Crystal	Symmetry	Case	Method	Average volume per atom [A^3/atom]	observed
Sr₂Bi	I4/mmm	-	LDA	36	volume = 36.98 Å³/atom (diffraction)
CdZnTe₂	P-4m2	-	PET-OMAD-S (machine-learned potential)	31	-
moissanite-6H (carborundum)	-	uniaxial [0001] strain of -0.8%	PET-OMAD-S (machine-learned potential)	10	unstrained SiC (6-layer polytype, P63mc): volume = 10.36 Å³/atom (diffraction)
pyrite-type MgSe2	Pa-3	-	LAK	23	-
gamma-VH2	Fm-3m	-	r²SCAN	6	volume = 6.49 Å³/atom (diffraction)
AuCu3-type YSn3	Pm-3m	-	PBE	26	-
AlB2-type zirconium boride	P6/mmm	-	PET-OMat-S (machine-learned potential)	10	volume = 10.18 Å³/atom (diffraction)
BeTaSi	P6₃/mmc	-	LDA	12	-
fcc iridium	Fm-3m	(001) biaxial strain, ε = +3%	PBEsol	15	unstrained Ir (Fm-3m): volume = 14.15 Å³/atom (diffraction)
ZrTaC₂	P4/nmm	superlattice, 2/2 stacking	PBEsol	12	-
TiSiC₂	P-4m2	(110) biaxial strain, ε = +2%	PET-OMat-S (machine-learned potential)	12	-
face-centered cubic elemental rhodium	-	-	SCAN	14	volume = 13.75 Å³/atom (diffraction)
B2 ScAg	Pm-3m	-	r²SCAN	20	volume = 19.86 Å³/atom (diffraction)
SnIn₂	Fm-3m	-	MS2	30	-
perovskite KZnF3	Pm-3m	at 12 GPa	r²SCAN	12	KZnF3 (Pm-3m) at ambient pressure: volume = 13.29 Å³/atom (diffraction)
TaNbN₂	Pmm2	-	PBE+rVV10L	11	-
B2 TaMo	-	-	PBE	17	-
half-Heusler titanium cobalt antimonide	F-43m	(001) biaxial strain, ε = +2.4%	rVV10	18	-
C15 CaPd₂	-	-	PBEsol	18	-
c-boron monophosphide	-	-	PBEsol	12	volume = 11.77 Å³/atom (diffraction)
scandium trichloride	Pm-3m	-	MS2	31	ScCl3 (R-3): volume = 26.11 Å³/atom (293 K, diffraction)
w-boron nitride	-	(10-10) biaxial strain, ε = -1.2%	r²SCAN	6	unstrained BN (F-43m): volume = 5.91 Å³/atom (diffraction)
Al2PSb	P-4m2	+2% uniaxial strain along [100]	PBE+D3(BJ)	25	-
D022 TaGa₃	-	-	PBE	16	volume = 16.05 Å³/atom (diffraction)
Heusler ZrPd₂Al	Fm-3m	-	LDA	16	-
rock-salt zirconium(IV) carbide	-	P = 12 GPa	SCAN	12	ZrC (Fm-3m) at ambient pressure: volume = 12.98 Å³/atom (298 K, diffraction)
B1 lanthanum monotelluride	-	(111) biaxial strain, ε = -3%	MACE-MPA-0 (machine-learned potential)	33	unstrained LaTe (Fm-3m): volume = 33.22 Å³/atom (diffraction)
Na₃LiH₄	Pm-3m	-	PBEsol	12	-
GaBAs₂	R3m	(0001) biaxial strain, ε = +1.6%	r²SCAN	19	-
rutile germanium(IV) oxide	-	(001) biaxial strain, ε = -1.5%	MACE-MPA-0 (machine-learned potential)	10	unstrained GeO2 (P42/mnm): volume = 9.26 Å³/atom (diffraction)
NbSiC2	P3m1	-	PBEsol	12	-
graphite (carbon)	P6₃/mmc	(0001) biaxial strain, ε = +1%	r2SCAN+rVV10	9	unstrained C (P63/mmc): volume = 8.82 Å³/atom (diffraction)